According to rVV10, tetragonal VSiTe in P4/nmm has a cell volume per atom of 20 Å³ per atom.
According to PBEsol, monoclinic NbCr2W2 in Cm has a cell volume per atom of 14 Å³ per atom.
According to HSE06, Ta2Nb3Te4 in Cm has a cell volume per atom of 21 Å³ per atom.
At the PBEsol level, tetragonal ScZrRuIn in P4mm shows a cell volume per atom of 19 Å³ per atom.
Measurements on SrSe (Fm-3m) find a volume of 30.23 Å³/atom (diffraction). At the HSE06 level, hexagonal strontium selenide in P6_3/mmc shows a cell volume per atom of 31 Å³ per atom.
According to HSE06, chalcopyrite zinc silicon arsenide has a cell volume per atom of 22 Å³ per atom.
At the r²SCAN+rVV10 level, monoclinic Pb2HgO2Cl2 in C2/m shows a cell volume per atom of 22 Å³ per atom.
According to r²SCAN, hexagonal ZrPtGa in P-62m has a cell volume per atom of 18 Å³ per atom.
At the r²SCAN level, orthorhombic Ag2CrGaF8 in Cmmm shows a cell volume per atom of 14 Å³ per atom.
At the LDA level, monoclinic Sc3Ga4AlAs8 in Pm shows a cell volume per atom of 24 Å³ per atom.
According to HSE06, rhombohedral Cs3Ag3AsP in R3m has a cell volume per atom of 33 Å³ per atom.
At the r²SCAN level, Ti2CoNiPt4Al4 in Cm shows a cell volume per atom of 14 Å³ per atom.
According to PET-OMat-S (machine-learned potential), monoclinic Eu2ZnIn3 in Cm has a cell volume per atom of 27 Å³ per atom.
At the PBEsol level, triclinic CuAgHPS4 in P1 shows a cell volume per atom of 18 Å³ per atom.
According to r²SCAN, monoclinic ordered Cs2Te0.5Se2.5 in Cm has a cell volume per atom of 40 Å³ per atom.
According to r²SCAN, tetragonal Na2CdGeO4 in I-4 has a cell volume per atom of 14 Å³ per atom.
According to r²SCAN+D3(BJ), tetragonal Mg8Ga2SnPb in I4/mmm has a cell volume per atom of 24 Å³ per atom.
At the AM05 level, Ba2Sr2O3 in Cmm2 shows a cell volume per atom of 28 Å³ per atom.
According to r²SCAN+rVV10, hexagonal ZrFeSb in P6_3mc has a cell volume per atom of 19 Å³ per atom.
At the SevenNet-0 (machine-learned potential) level, monoclinic Mn2Co8Al3In3 in Pm shows a cell volume per atom of 13 Å³ per atom.
At the PBEsol level, monoclinic ordered CdS0.6Se0.4 in Cm shows a cell volume per atom of 26 Å³ per atom.
At the r²SCAN+rVV10 level, tetragonal Mg2CdN2 in I4/mmm shows a cell volume per atom of 13 Å³ per atom.
At the PBEsol level, tetragonal FeNiZn2 in P4/mmm shows a cell volume per atom of 12 Å³ per atom.
At the r²SCAN level, tetragonal Ti2Ru in I4/mmm shows a cell volume per atom of 15 Å³ per atom.